GW (G0W0@r²SCAN) run on La3CuSnS7 (P63) finished: theoretical minimum direct band gap = 2.97 eV, quasiparticle weight at the valence band maximum = 0.73, quasiparticle renormalization factor Z at the CBM = 0.78, theoretical SOC-corrected band gap = 2.96 eV, theoretical lowest direct energy gap with spin–orbit effects = 2.96 eV
r²SCAN+rVV10 run on triclinic C₁₂H₁₀Cl₂N₂ (P1̄) finished: theoretical minimum direct band gap = 2.67 eV
HSE run on monoclinic Na₃LaCe₂Se₆ (C2/m) finished: theoretical minimum direct band gap = 3.09 eV
HSE run on BaSi2S5 (Fd-3m) finished: theoretical minimum direct band gap = 3.76 eV, theoretical SOC-corrected band gap = 3.69 eV
r²SCAN+U run on Ce3PuO8 (Cmmm) finished: theoretical minimum direct band gap = 1.58 eV, theoretical SOC-corrected band gap = 1.24 eV
GW (G0W0@r²SCAN) run on rhombohedral Bi₃InO₆ (R3̄) finished: theoretical minimum direct band gap = 3.73 eV, quasiparticle weight at the valence band maximum = 0.76, quasiparticle renormalization factor Z at the CBM = 0.81, theoretical SOC-corrected band gap = 3.43 eV, theoretical lowest direct energy gap with spin–orbit effects = 3.45 eV
HSE run on rhombohedral KBe₂(BO₃)F₂ (R32) finished: theoretical minimum direct band gap = 8.13 eV, theoretical SOC-corrected band gap = 8.12 eV [measured: optical gap 9.7 eV (7 K, lowest)]
HSE run on orthorhombic MnSbO₄ (Pbcn) finished: theoretical minimum direct band gap = 2.18 eV, theoretical SOC-corrected band gap = 2.18 eV
HSE run on monoclinic NaNiZr₂F₁₁ (C2/m) finished: theoretical minimum direct band gap = 6.55 eV
HSE run on Cu2FeSnSe4 (I-42m) finished: theoretical minimum direct band gap = 1.03 eV, theoretical SOC-corrected band gap = 1.02 eV [measured: Cu2FeSnSe4 (stannite, I-42m): band gap 1.1 eV (sputtered and selenized film), optical gap 1.18 eV (approximate, film grown at 400 C, UV-visible spectrophotometry)]
HSE run on monoclinic La₂UPuN₆ (P2₁/c) finished: theoretical minimum direct band gap = 1.91 eV
HSE run on tetragonal Fr₂PdI₂Cl₄ (I4/mmm) finished: theoretical minimum direct band gap = 1.77 eV, theoretical SOC-corrected band gap = 1.36 eV, theoretical lowest direct energy gap with spin–orbit effects = 1.61 eV
HSE run on YAuOSe (Cmme) finished: theoretical minimum direct band gap = 1.28 eV, theoretical SOC-corrected band gap = 1.03 eV, theoretical lowest direct energy gap with spin–orbit effects = 1.03 eV
r²SCAN run on orthorhombic Bi₇O₆F₉ (Aem2) finished: theoretical minimum direct band gap = 3.59 eV, theoretical SOC-corrected band gap = 2.79 eV
HSE run on Ca3SiN3F (C2/c) finished: theoretical minimum direct band gap = 3.69 eV, theoretical SOC-corrected band gap = 3.64 eV
HSE run on triclinic C₁₆H₁₂N₈S₂ (P1̄) finished: theoretical minimum direct band gap = 2.82 eV, theoretical SOC-corrected band gap = 2.78 eV
HSE run on Tutton salt Rb₂Mn(SeO₄)₂·6H₂O finished: theoretical minimum direct band gap = 4.23 eV
HSE run on ZrTiIr2As2 (Pm) finished: theoretical minimum direct band gap = 1.30 eV, theoretical SOC-corrected band gap = 1.15 eV, theoretical lowest direct energy gap with spin–orbit effects = 1.15 eV
HSE run on monoclinic K₂Pa₂PuTe₆ (C2/m) finished: theoretical minimum direct band gap = 0.45 eV
HSE run on cubic Rb₃TeF (Pm3̄m) finished: theoretical minimum direct band gap = 3.15 eV, theoretical SOC-corrected band gap = 2.91 eV, theoretical lowest direct energy gap with spin–orbit effects = 2.91 eV
HSE run on orthorhombic Cs₂LiAlP₂ (Ibam) finished: theoretical minimum direct band gap = 2.43 eV, theoretical SOC-corrected band gap = 2.24 eV
HSE run on triclinic Li₆Sn₂O₇ (P1̄) finished: theoretical minimum direct band gap = 4.64 eV, theoretical SOC-corrected band gap = 4.64 eV, theoretical lowest direct energy gap with spin–orbit effects = 4.64 eV
HSE run on monoclinic Mg₂PSe (Cm) finished: theoretical minimum direct band gap = 1.89 eV, theoretical SOC-corrected band gap = 1.87 eV
HSE run on In3Ga5O12 (Ia-3d) finished: theoretical minimum direct band gap = 3.39 eV, theoretical SOC-corrected band gap = 3.39 eV